Calculated properties

Formula  Symmetry  System  Method  Remark  Result  expt.
Ag2 Hf1 O4 Pb1  P-3m1, no. 164  -  DFT-PBE  -  electronic density of states near the Fermi level (within about 0.2 eV) 0.417 states/eV per atom  -
Al1 Ga1 In2 O6  R3, no. 146  at 8 GPa  PBE+D3  -  computed minimum direct band gap 2.352 eV  -
As2 C1 Ca2 Sc2  P-6m2, no. 187  -  SevenNet-l3i5 (machine-learned potential)  -  compression modulus 73 GPa  -
Rb2HgF4  I4/mmm  -  AM05  -  conduction-band effective mass 0.62 m_e  -
HfSnO4  P-4m2  -  r2SCAN+SOC  without LO-TO splitting  highest Γ-point phonon frequency 701 cm-1  -
GaInN2  P-6m2  -  PET-OMat-S (machine-learned potential)  -  volume per atom 14 A^3/atom  -
Ge1 O4 Sn3  -  atomically thin sheet  PW91  -  electron affinity 2.8 eV  -
As1 Ga2 In1 Sb2  P3m1, no. 156  +0.5% biaxial strain in the (11-20) plane  DFT-PBEsol  -  volume per atom 29 A^3/atom  -
CaF2-type nickel disilicide  -  -0.75% biaxial strain in the (001) plane  DFT-r2SCAN  -  volume per atom 13 A^3/atom  unstrained NiSi2 (Fm-3m): volume 13.17 Å³/atom (diffraction)
zincite (zinc(II) oxide)  -  +1.5% biaxial strain in the (0001) plane  BLYP  -  volume per atom 13 A^3/atom  unstrained ZnO (P63mc): volume 11.90 Å³/atom (293 K, diffraction)
As1 Br6 Cs2 Rb1  Fm-3m, no. 225  +1% biaxial strain in the (001) plane  DFT-r2SCAN  -  conduction-band effective mass 0.54 m_e  -
θ-tantalum mononitride  -  +1.5% biaxial strain in the (0001) plane  DFT-r2SCAN  -  computed VBM–CBM gap 0.0 eV  unstrained TaN (ε, hexagonal B35): band gap 0 eV (a metal, no gap)
Se4 Sn1 Ti1  -  atomically thin sheet  DFT-PBEsol  -  vacuum work function 5.8 eV  -
WTiO4  Cmmm  +0.8% uniaxial strain along [010]  CHGNet 0.3.0 (machine-learned potential)  doubtful: it relaxed to a cell whose proportions differ from the given one's by over 8%  strain-induced change in total energy 0.533 meV per atom; uniaxial stress (tension positive) 1.775 GPa  -
RbCuAlN2  P-4m2  +0.5% biaxial strain in the (001) plane  PW91  doubtful: the run may have ended in a false, metastable or unconverged electronic or spin state  electronic density of states near the Fermi level (within about 0.2 eV) 0.675 states/eV per atom; largest local magnetic moment (spin contribution) 0.000 μ_B  -
Hf1 Nb2 O8 Zr1  Pmm2, no. 25  +0.5% biaxial strain in the (001) plane  PW91  -  volume per atom 11 A^3/atom  -
Ge1 Re1 S2 Se2  P3m1, no. 156  -  DFT (LDA)  doubtful: it includes the strain energy of another functional's geometry  E_form -0.2 eV per atom  -
monoclinic tungstic oxide  P21/c, no. 14  -  PBE0@PBE  -  computed VBM–CBM gap 3.8 eV  band gap 2.8 eV (approximate)
Sn1 Ta3  Pm-3m, no. 221  -  DFT-PBEsol  -  electronic density of states near the Fermi level (within about 0.2 eV) 0.973 states/eV per atom  -
gallium(III) nitride  -  atomically thin sheet  PBEsol+D3(BJ)  -  reciprocal of the direction-averaged inverse hole effective mass 1.191 m_e  -
Ga3 P1 Sb2  Imm2, no. 44  -  DFT-r2SCAN  -  volume per atom 26 A^3/atom  -
rocksalt titanium monocarbide  Fm-3m, no. 225  -  DFT-PBEsol  -  electronic density of states near the Fermi level (within about 0.2 eV) 0.151 states/eV per atom; mean carrier speed at the Fermi energy 5.609 10⁵ m/s  -
Bi1 Cl2 Cu1 S1  Cmcm, no. 63  -  DFT-HSE06  -  computed minimum direct band gap 1.619 eV  band gap 1.44 eV (polycrystal, optical transmission)
Al3 As2 P1  C222, no. 21  -  DFT-PBE  -  conduction-band effective mass 0.31 m_e  -
In2Ga2SSe3  P3m1  -2% biaxial strain in the (0001) plane  PET-MAD-S 1.6+D3(BJ) (machine-learned potential)  -  strain-induced change in total energy 6.974 meV per atom; mean in-plane stress (negative in compression) -2.243 GPa  -
HgHF  F-43m  -  DFT-r2SCAN  -  reciprocal of the direction-averaged inverse hole effective mass 0.865 m_e  -
Fe1 O4 Rb1 Sn1  P31c, no. 159  -  PBE+U  -  E_form -1.8 eV per atom  -
Fe1 Ir1 Pt2  Fm-3m, no. 225  -  DFT-PBE  -  volume per atom 15 A^3/atom  -
La1 Nb1 O6 Sr2  Pmm2, no. 25  -  DFT-PBEsol  -  E_form -3.0 eV per atom  -
Ge1 H2 Mg2 O5  Imm2, no. 44  -  MACE-MPA-0 (machine-learned potential)  without LO-TO splitting  highest Γ-point phonon frequency 3626 cm-1  -
Cu1 Pd1 Sn8  C222, no. 21  -  DFT-r2SCAN  -  volume per atom 24 A^3/atom  -
zinc-blende InSb  F-43m  +1% biaxial strain in the (111) plane  PET-OMat-S (machine-learned potential)  -  volume per atom 37 A^3/atom  unstrained InSb (F-43m): volume 33.98 Å³/atom (diffraction)